Calculated properties

| Formula | Space group | Case | Method | Remark | Formation energy [eV per atom] | expt. |
|---|---|---|---|---|---|---|
| AlTaO4 | No. 12 | - | MACE-MPA-0+D3(BJ) (machine-learned potential) | - | -3.13 | - |
| Sb6SSe4Te4 | No. 8 | - | r2SCAN+D3(BJ)+SOC | doubtful: it includes the strain energy of another functional's geometry | -0.21 | - |
| HfZr2S2Se2Te2 | No. 5 | - | r2SCAN+rVV10 | doubtful: it includes the strain energy of another functional's geometry | -1.47 | - |
| CrI3 | - | sheet | DFT (PBEsol) | - | -0.61 | - |
| BN | No. 216 | - | DFT (LDA) | doubtful: it includes the strain energy of another functional's geometry | -1.57 | formation enthalpy -266.9 kJ/mol (powder, 298.15 K, fluorine bomb calorimetry) |
| Ca2Mg4AsBi3 | No. 156 | - | DFT (LDA) | doubtful: it includes the strain energy of another functional's geometry | -0.68 | - |
| SnGeSi4O12 | C2 | - | SevenNet-l3i5 (machine-learned potential) | - | -2.33 | - |
| Ta2NbSi6 | No. 21 | - | DFT (PBEsol) | doubtful: it includes the strain energy of another functional's geometry | -0.60 | - |